r2SCAN meta-GGA gives tetragonal Al3Sc2In2N7 [I4/mmm, tetragonal] (+0.75% (001) biaxial strain) an electron band mass of 0.36 m_e. BEEF-vdW predicts that orthorhombic MgSc3C [Cmmm, orthorhombic] has a cell volume per atom of 19.8 Å^3/atom. HSE06 hybrid DFT gives pyrochlore Ca2Ta2O7 (-2% (001) biaxial strain) a theoretical smallest valence-to-conduction band gap at the same k-point of 3.740 eV, a directional harmonic mean hole mass ⟨1/mh*⟩⁻¹ of 1.629 m_e, a total energy per atom referenced to zero strain of 11.30 meV/atom and an average in-plane stress (tensile positive) of -6.894 GPa. DFT (PBEsol) gives trigonal InGaP2 [P3m1, trigonal] (+1.5% (0001) biaxial strain) an electron band mass of 0.08 m_e. Measurements on InGaP2 (alloy, F-43m) find an electron mass of 0.092 m_e (film, optically detected cyclotron resonance). HSE06+D3(BJ) gives monoclinic C18H8N4O2 [P2_1/c, monoclinic] (at 1 GPa) a lowest zone-center optical phonon frequency (negative if imaginary) of 31.16 1/cm. r2SCAN+rVV10 gives rhombohedral Ga4BN4As [R3m, rhombohedral] a density of states within about 0.2 eV of the Fermi energy of 0.102 states/eV per atom. rVV10 predicts that C8H6O4S2W [P-1] (at 2 GPa) has a theoretical electronic band gap of 1.48 eV. DFT-LDA gives tetragonal AlSi4Mo5 [P4/mmm, tetragonal] a density of states within about 0.2 eV of the Fermi energy of 1.132 states/eV per atom.